At the PBE level, Zr5Sn3 (P63/mcm) shows a mean atomic volume of 22.9 A^3/atom.
At the r2SCAN+rVV10 level, CsO₆OsW (Imma, no. 74) shows a mean atomic volume of 14.9 A^3/atom.
According to r2SCAN+rVV10, BaGaRh₂ (Pmmn, no. 59) has a mean atomic volume of 23.4 A^3/atom.
According to r2SCAN+rVV10, Fe₂Li₅N₄ (C2, no. 5) has a mean atomic volume of 9.3 A^3/atom.
According to r2SCAN, NiOs3Si4 (R3) has a mean atomic volume of 12.8 A^3/atom.
At the r2SCAN level, Co₄KO₈ (P2₁/c, no. 14) shows a mean atomic volume of 9.8 A^3/atom.
At the r2SCAN+rVV10 level, BaLi₂Se₄Si (I4̄2m, no. 121) shows a mean atomic volume of 24.8 A^3/atom.
At the r2SCAN level, As₂K₂Pd (Cmcm, no. 63) shows a mean atomic volume of 26.8 A^3/atom.
At the r2SCAN level, Eu2RhPd (Fm-3m) shows a mean atomic volume of 22.2 A^3/atom.
At the r2SCAN level, SrBe2Sb2 (P-3m1) shows a mean atomic volume of 23.8 A^3/atom.
According to r2SCAN+U, MnO₆Si₂Sr (C2, no. 5) has a mean atomic volume of 12.8 A^3/atom.
According to r2SCAN+rVV10, GeO₂ (Pnnm, no. 58) has a mean atomic volume of 10.2 A^3/atom. Experimentally, GeO2 (P42/mnm) has a volume of 9.22 Å³/atom (diffraction).
At the HSE06 level, RbAuSe2 (Pmmm) shows a mean atomic volume of 32.8 A^3/atom.
According to PBE, Br₃La₃N₂ (Cmcm, no. 63) has a mean atomic volume of 26.4 A^3/atom.
According to PBE, Y2Fe2Ni15 (R-3m) has a mean atomic volume of 12.7 A^3/atom.
According to PBE, Cu₂La₂S₃Se (P2₁, no. 4) (no spin) has a mean atomic volume of 21.4 A^3/atom.
At the r2SCAN level, B₂FeMn₂Nb₂ (Pmmn, no. 59) shows a mean atomic volume of 12.3 A^3/atom.
According to PBE, AsCeLaTe (P2₁/m, no. 11) has a mean atomic volume of 30.9 A^3/atom.
According to r2SCAN, EuO₄W (I4₁/a, no. 88) has a mean atomic volume of 14.2 A^3/atom.
According to r2SCAN+rVV10, Y3SbSe6 (Pm) has a mean atomic volume of 28.7 A^3/atom.
According to r2SCAN, Ba₂O₆VW (Fm3̄m, no. 225) has a mean atomic volume of 13.2 A^3/atom.
According to r2SCAN+U, Cs₂F₁₃K₂Ti₃ (P4/mmm, no. 123) has a mean atomic volume of 18.1 A^3/atom.
At the r2SCAN level, AgLaSb₂ (P4/nmm, no. 129) shows a mean atomic volume of 26.9 A^3/atom.
According to r2SCANh, Li2ZnO2 (P42/nmc) has a mean atomic volume of 9.5 A^3/atom.